How well do first-principles methods describe K2C2O4 (Pbam)?

### Volume
| source | value | notes |
|---|---|---|
| measured | 14.35 Å³/atom | diffraction |
| PBE | 15 Å³/atom | calculated |
| revPBE | 15.9 Å³/atom | calculated |
| PET-OMat-S (machine-learned potential) | 15.06 Å³/atom | calculated |
| MACE-MPA-0 (machine-learned potential) | 15.15 Å³/atom | calculated |
| r2SCAN | 14.18 Å³/atom | calculated |
| r²SCAN+rVV10 | 13.79 Å³/atom | calculated |

### Formation energy
| source | value | notes |
|---|---|---|
| measured | -1347 kJ/mol, or -1.745 eV/atom | formation enthalpy, powder, 298.15 K, solution calorimetry |
| r²SCAN+rVV10 | -1.718 eV/atom | calculated |
| MACE-MPA-0 (machine-learned potential) | -1.727 eV/atom | calculated |
| r2SCAN | -1.679 eV/atom | calculated |
| PBE | -1.597 eV/atom | calculated |